DFT results

Q: What does PET-MAD-S 1.6 (machine-learned potential) give for Mg3ZnSe4 (space group P-43m)?
A: The volume per atom is 25.4 A^3/atom.

Task: estimate the r2SCAN meta-GGA result for magnesium carbide (Mg2C3) (space group #12).
Answer: volume per atom 10.8 A^3/atom

Q: What does HSE06 hybrid DFT give for copper silver indium telluride (CuAgIn2Te4) (space group #6) (1 + 1 superlattice)?
A: The volume per atom is 32.6 A^3/atom.

Task: estimate the PET-OMat-S (machine-learned potential) result for the Nb-W compound NbW3 (space group #71).
Answer: volume per atom 16.6 A^3/atom

Task: estimate the r2SCAN meta-GGA result for Ba2Mg2BiSbH2 (space group P21/m) (2 + 2 superlattice).
Answer: volume per atom 26.2 A^3/atom

Q: What does DFT (PBEsol) give for cobalt zinc tin germanide (Co2Zn2SnGe) (space group #8) (2 + 2 superlattice)?
A: The volume per atom is 15.2 A^3/atom.

Q: What does r2SCAN meta-GGA give for yttrium iridium arsenide (YIrAs) (space group #109)?
A: The volume per atom is 20.1 A^3/atom.

Q: What does MACE-MPA-0 (machine-learned potential) give for cobalt palladium silicide (CoPdSi2) (space group #31) (2 + 2 superlattice)?
A: The volume per atom is 13.2 A^3/atom.

Q: What does LAK give for L12 AgPt3 (space group #221)?
A: The volume per atom is 16.6 A^3/atom.
As measured, it has a volume of 14.83 Å³/atom (diffraction).

Q: What does HSE06 hybrid DFT give for the Pd-Pt-Au-Zn compound PdPtAuZn (space group #123) (1 + 1 superlattice)?
A: The volume per atom is 15.4 A^3/atom.

Task: estimate the DFT (PBEsol) result for the Ti-Co-Al compound TiCo2Al2 (space group #160).
Answer: volume per atom 13.0 A^3/atom

Q: What does EAM (force field) give for the Mo-Al compound MoAl5 (space group #182)?
A: The volume per atom is 17.0 A^3/atom.
In experiments on MoAl5 (P6322), the volume is 15.43 Å³/atom (diffraction).